We ran r2SCAN+D4 on CuPN₂ (I-42d) (uniaxial strain ε = -3.6% along [001]) and found that its ⟨ε∞⟩ is 6.015, its mean long-wavelength refractive index is 2.453 and its optical anisotropy Δn (ne − no) is -0.054.
When YSc3O8 (Cm) (+1.6% biaxial strain in the (010) plane) is calculated with r2SCAN+D3(BJ)-ATM, the ⟨ε∞⟩ is 4.333 and the mean long-wavelength refractive index is 2.082.
When NaSnAs (R3m) is calculated with DFT-PBEsol (remark: doubtful), the ⟨ε∞⟩ is 12.63 and the mean long-wavelength refractive index is 3.554.
When IrAsTe (P213) is calculated with DFT-PBEsol, the ⟨ε∞⟩ is 19.24, the mean long-wavelength refractive index is 4.387 and the optical anisotropy Δn (ne − no) is 0.000.
We ran DFT-PBEsol on K₂NiCl₄ (P4/mmm) (remark: doubtful) and found that its ⟨ε∞⟩ is 2.765 and its mean long-wavelength refractive index is 1.663.
We ran DFT-PBEsol on Ag₂CdSiS₂Se₂ (Fmm2) (remark: doubtful) and found that its ⟨ε∞⟩ is 8.128 and its mean long-wavelength refractive index is 2.851.
When NbPO5 (P4/nmm) is calculated with r2SCAN+D3(BJ)-ATM, the ⟨ε∞⟩ is 3.808, the mean long-wavelength refractive index is 1.951 and the optical anisotropy Δn (ne − no) is -0.032.
When sodium peroxide (C2/m) is calculated with DFT-r2SCAN, the ⟨ε∞⟩ is 2.317 and the mean long-wavelength refractive index is 1.522.
We ran r2SCAN+D3(BJ)-ATM on SrHfO3 (C2/m) and found that its ⟨ε∞⟩ is 3.650 and its mean long-wavelength refractive index is 1.911.
We ran DFT-PBEsol on SnPbSi₂O₈ (Cmm2) (remark: doubtful) and found that its ⟨ε∞⟩ is 4.912 and its mean long-wavelength refractive index is 2.216.
We ran r2SCAN+D3(BJ) on zinc metatitanate (Cmc2₁) (uniaxial strain ε = -1.5% along [010]) and found that its ⟨ε∞⟩ is 5.491 and its mean long-wavelength refractive index is 2.343.
We ran DFT-PBEsol on LiMgAgTe2 (I-4m2) (remark: doubtful) and found that its ⟨ε∞⟩ is 8.652 and its mean long-wavelength refractive index is 2.941.
When InGa3N4 (Pmm2) is calculated with DFT-PBEsol (remark: doubtful), the ⟨ε∞⟩ is 6.895 and the mean long-wavelength refractive index is 2.626.
When Zn2SiO4 (Fd-3m) is calculated with r2SCAN+D3(BJ)-ATM, the ⟨ε∞⟩ is 3.645, the mean long-wavelength refractive index is 1.909 and the optical anisotropy Δn (ne − no) is 0.000. In experiments on Zn2SiO4 (willemite, R-3), the refractive index is 1.69 (at 589 nm, single value listed) and the size of the birefringence is 0.03 (at 589 nm).
When Rb₃K₃OTe₂ (Fmm2) is calculated with DFT-PBEsol, the ⟨ε∞⟩ is 4.371 and the mean long-wavelength refractive index is 2.091.
When baddeleyite-type NbNO (P2₁/c) is calculated with EV93, the ⟨ε∞⟩ is 10.13 and the mean long-wavelength refractive index is 3.183.
We ran DFT-PBEsol on rhombohedral cadmium metastannate (ε_biax = -1.2% in the (10-10) plane) (remark: doubtful) and found that its ⟨ε∞⟩ is 4.973 and its mean long-wavelength refractive index is 2.230.
When Ba₂CN₂BrI (Cm) is calculated with DFT (LDA), the ⟨ε∞⟩ is 3.546 and the mean long-wavelength refractive index is 1.883.
When ordered In₀.₂Ga₀.₂Al₀.₆Sb (Imm2) is calculated with DFT-PBEsol (remark: doubtful), the ⟨ε∞⟩ is 14.17 and the mean long-wavelength refractive index is 3.764.
When CaTlSbCl6 (P312) is calculated with DFT-PBEsol, the ⟨ε∞⟩ is 3.605, the mean long-wavelength refractive index is 1.899 and the optical anisotropy Δn (ne − no) is -0.050.
We ran DFT (LDA) on delafossite CuAlO2 (R-3m) (+1.6% uniaxial strain along [11-20]) and found that its ⟨ε∞⟩ is 5.665 and its mean long-wavelength refractive index is 2.380. Experiment gives unstrained CuAlO2 (R-3m) an electronic permittivity of 3.6 (single crystal, along c, refractive index from interference fringes).
When KCuCl2 (R-3m) is calculated with DFT-PBEsol, the ⟨ε∞⟩ is 2.322, the mean long-wavelength refractive index is 1.524 and the optical anisotropy Δn (ne − no) is 0.151.
When Sr₂Ag₂AsPO₈ (Amm2) is calculated with r2SCAN+D4, the ⟨ε∞⟩ is 3.307 and the mean long-wavelength refractive index is 1.818.
When Ca4BiS2I (I4/mmm) is calculated with HLE16, the ⟨ε∞⟩ is 5.779 and the mean long-wavelength refractive index is 2.404.
When BeZnTe₂ (Pmn2₁) (uniaxial strain ε = +2.4% along [001]) is calculated with r2SCAN+D3(BJ)-ATM, the ⟨ε∞⟩ is 7.372 and the mean long-wavelength refractive index is 2.715.
We ran DFT-PBEsol on Y₂BiSbS₆ (Pm) (remark: doubtful) and found that its ⟨ε∞⟩ is 10.64 and its mean long-wavelength refractive index is 3.262.
When Hf2ZrSe4S2 (Cm) is calculated with DFT-r2SCAN (remark: doubtful), the ⟨ε∞⟩ is 10.20 and the mean long-wavelength refractive index is 3.193.
We ran DFT-PBEsol on SrMgCdAs₂O₈ (R3) and found that its ⟨ε∞⟩ is 3.639, its mean long-wavelength refractive index is 1.908 and its optical anisotropy Δn (ne − no) is -0.028.
When CaPb₃Ga₄O₁₀ (P1) is calculated with DFT-r2SCAN, the ⟨ε∞⟩ is 4.987 and the mean long-wavelength refractive index is 2.233.
We ran DFT-r2SCAN on NaLi₂Au₃C₆ (R32) and found that its ⟨ε∞⟩ is 4.798 and its mean long-wavelength refractive index is 2.190.
We ran DFT-PBEsol on indium vanadate (I4₁/amd) and found that its ⟨ε∞⟩ is 4.879, its mean long-wavelength refractive index is 2.209 and its optical anisotropy Δn (ne − no) is 0.141.
When GaScAl2N4 (Cm) is calculated with DFT-PBEsol, the ⟨ε∞⟩ is 7.195 and the mean long-wavelength refractive index is 2.682.